First-principles data

With HSE, we obtain for trigonal ScGaAlN3 (#156) (+5.4% shear, axes [0001] and [11-20]) a computed band gap of 2.41 eV.
With r²SCAN, we obtain for monoclinic Sr3Ca3HfO8 (#12) (uniaxial strain ε = -1% along [001]) a volume of 15.9 Å³/atom.
Calculations on trigonal BAl3P3As (#156) with GFN1-xTB (tight binding) yield a shear modulus (Hill average) of 36.15 GPa, a Young's modulus (Hill average) of 94.91 GPa, an elastic constant C11 of 131.7 GPa, an elastic constant C12 of 66.61 GPa, an elastic constant C13 of 45.70 GPa and an elastic constant C33 of 182.8 GPa.
Calculations on beta-cristobalite SiO2 (#122) with SCAN+rVV10 yield a computed smallest direct gap of 6.463 eV. In experiments on SiO2 (P42/mnm), the optical gap is 8.75 eV (single crystal, 290 K, optical absorption threshold).
Calculations on PbSnS2 (Amm2) (+1% biaxial strain in the (001) plane, other dimensions held) with MS0 yield a computed smallest direct gap of 1.054 eV.
Calculations on monoclinic C3ClBrTe3 (#14) (at 4 GPa) with BEEF-vdW yield a computed band gap of 0.63 eV.
Calculations on orthorhombic Ti3Co2PdSi3 (#38) with MACE-MPA-0 (machine-learned potential) (remark: without LO-TO splitting) yield a highest zone-center phonon frequency of 401 cm-1.
With SOGGA, we obtain for monoclinic SrMg2NiF8 (#10) (remark: doubtful) a mean electron effective mass of 3.69 m_e.
With r2SCAN+D3(BJ), we obtain for rhombohedral Sb4Te3 (#166) (uniaxial strain ε = -1.2% along [0001]) a computed band gap of 0.00 eV.
Calculations on rhombohedral Sr2SBr2 (#166) with DFT-LDA yield a shear modulus (Hill average) of 17.04 GPa, a Young's modulus (Hill average) of 43.99 GPa, an elastic constant C11 of 64.53 GPa, an elastic constant C12 of 21.87 GPa and an elastic constant C13 of 25.44 GPa.
With N12, we obtain for triclinic ZnCd4S4Se (#1) a computed band gap of 1.26 eV.
Calculations on Mg4PdRh (Cmmm) with PET-OMat-S (machine-learned potential) yield a shear modulus (Hill average) of 34.82 GPa, a Young's modulus (Hill average) of 87.78 GPa, a Poisson's ratio (Hill average) of 0.260, a longitudinal speed of sound in a polycrystal of 4.737 km/s, a transverse speed of sound in a polycrystal of 2.696 km/s and an elastic Debye temperature of 342.3 K.
With MACE-MPA-0 (machine-learned potential), we obtain for trigonal Mg3Mn3Se2Te4 (#156) an elastic constant C44 of 9.64 GPa, a Poisson's ratio (Hill average) of 0.356, a longitudinal speed of sound in a polycrystal of 3.645 km/s, a transverse speed of sound in a polycrystal of 1.725 km/s and an elastic Debye temperature of 183.5 K.
With LDA+U, we obtain for trigonal BaNiO2 (#152) (up-up-down spin configuration) a largest spin moment on one atom of 1.536 μB.
Calculations on CeS2 (P4/nmm) with HSE yield a density of states within about 0.4 eV of the Fermi level of 0.345 states/eV per atom.
Calculations on orthorhombic CSi4 (#44) ((001) in-plane biaxial strain of +1.5%) with r²SCAN yield a volume of 15.9 Å³/atom.
Calculations on orthorhombic PbSiGe2 (#25) ((001) in-plane biaxial strain of +1.5%) with rMS-RPBEl yield a density of states within about 0.2 eV of the Fermi level of 0.083 states/eV per atom.
With AM05, we obtain for cubic Lu6In2O (#225) ((001) in-plane biaxial strain of +2%) a density of states within about 0.2 eV of the Fermi level of 0.896 states/eV per atom.
With r2SCAN+rVV10, we obtain for rhombohedral SnGeO3 (#148) (uniaxial strain ε = +1% along [11-20]) (remark: doubtful) a mean electron effective mass of 0.87 m_e.
Calculations on orthorhombic Sc3CoGaAl2SnGe (#46) with PET-OMat-S (machine-learned potential) (remark: without LO-TO splitting) yield a highest zone-center phonon frequency of 351 cm-1.
With HISS+SOC, we obtain for tetragonal Rb2TiWN4 (#82) ((001) in-plane biaxial strain of +1%) a computed smallest direct gap of 3.295 eV, a hole mass (harmonic mean over directions) of 0.672 m_e, an energy relative to the unstrained cell of 1.134 meV/atom and a mean in-plane stress, positive in tension of 0.974 GPa.
Calculations on rhombohedral Zr2Nb3Cr (#166) with PET-OMat-S (machine-learned potential) yield a lowest optical phonon at the zone centre (negative if imaginary) of 119.8 cm⁻¹.
Calculations on tetragonal RuPt (#123) (+1.12% shear, axes [001] and [100]) with r²SCAN yield a lowest optical phonon at the zone centre (negative if imaginary) of 155.8 cm⁻¹.
Calculations on rhombohedral TiMo3 (#166) ((11-20) in-plane biaxial strain of -1.5%) with optB88-vdW yield a density of states within about 0.2 eV of the Fermi level of 0.799 states/eV per atom and a mean Fermi velocity of 5.458 10⁵ m/s.